First-principles data

* Ti3Mo3Co7 (space group R3m), +0.75% (11-20) biaxial strain: EAM (force field) volume 13.8 Å³ per atom
* NaMgAs (space group P4/nmm), -1.2% (001) biaxial strain: SevenNet-0+D3(BJ) (machine-learned potential) energy relative to the unstrained cell 1.221 meV/atom, mean in-plane stress, positive in tension -0.755 GPa
* VSiC2 (space group P3m1): MACE-MPA-0 (machine-learned potential) lowest optical phonon at the zone centre (negative if imaginary) 181.1 cm⁻¹
* NaCuTiN2 (space group P-4m2): PBEsol static permittivity 15.9
* ordered HgS0.5Se0.5 (space group Cm): PBEsol energy of formation -0.18 eV per atom
* HgZn5S4Se2 (space group Cm): r2SCAN energy of formation -0.81 eV per atom
* α-zirconium: LDA (remark: without LO-TO splitting) top optical phonon 170 cm⁻¹
* BaSrTi2O6 (space group P4mm), -0.8% uniaxial strain along [110]: rigid-ion Morse (force field) (remark: doubtful) energy relative to the unstrained cell 0.619 meV/atom, uniaxial stress, positive in tension -1.998 GPa
* InS, sheet, -0.8% uniaxial strain in its plane, at right angles to a shortest lattice vector: PBE mean distance to the nearest neighbour 2.541 Å, height between the outermost atoms 5.192 Å, shortest distance from S to its first shell of neighbours 2.541 Å, longest distance from S to its first shell of neighbours 2.545 Å, transverse strain in the plane 0.235 %
* InAlCdO4 (space group R3m), at the lattice parameters of InAlZnO4: HSE06 theoretical band gap 2.91 eV
* calcite-type vanadium borate, in the ferromagnetic phase: vdW-DF-C09 volume 8.8 Å³ per atom [experiment: VBO3 (R-3c): volume = 8.64 Å³/atom (diffraction)]
* zinc silicon nitride (space group R-3m): LDA hole mass (harmonic mean over directions) 0.669 m_e, shear modulus (Hill average) 130.5 GPa, Young's modulus (Hill average) 336.1 GPa, elastic constant C11 569.9 GPa, elastic constant C12 137.4 GPa
* NbWS4 (space group P-6m2), +1.6% biaxial strain in the (0001) plane: vdW-DF-C09 density of states within about 0.2 eV of the Fermi level 0.450 states/eV per atom, energy relative to the unstrained cell 8.140 meV/atom, mean in-plane stress, positive in tension 4.241 GPa
* ZrSnSe4 (space group Imma): PBE lattice constant a 7.613 Å, lattice constant b 7.799 Å, lattice constant c 11.21 Å, density 5.247 g/cm³, mean distance to the nearest neighbour 2.720 Å, shortest distance from Se to its first shell of neighbours 2.701 Å
* ordered Sc0.8Al0.2N (space group I4/mmm), -1% uniaxial strain parallel to [100]: PBE lattice constant c 22.14 Å, density 4.213 g/cm³, mean distance to the nearest neighbour 2.149 Å, shortest distance from Al to its first shell of neighbours 2.085 Å, longest distance from Al to its first shell of neighbours 2.220 Å, mean transverse strain 0.181 %
* ordered Hf0.5Zr0.5O2 (space group Pmmn), +3% uniaxial strain parallel to [010]: HSE06@PBE theoretical band gap 6.09 eV